First-principles data

Ti(10-10) surface (space group P6/mmm, #191), film thickness 14.5 Å
functional: MACE-MPA-0 (machine-learned potential)
specific surface energy: 2.28 J m-2
experiment: Ti (P63/mmc): mean surface energy 1.7 J/m²

PdNiGe2 (space group Pmm2), (110) surface, 9.7 Å film
functional: PBE
remark: doubtful
density of states within about 0.2 eV of the Fermi energy: 0.317 states/eV per atom

AgAl(11-20) surface (space group P-6m2, #187), film thickness 5.9 Å
functional: PBE+D3(BJ)
remark: doubtful: it includes the strain energy of another functional's geometry
specific surface energy: 1.26 J m-2

ilmenite-type O<sub>3</sub>SnZn(10-11) surface (space group R-3, #148), film thickness 8.9 Å
functional: PBE0@PBE
theoretical direct band gap: 3.484 eV
experiment: bulk O3SnZn (R-3): band gap 3.7 eV (powder, optical absorption)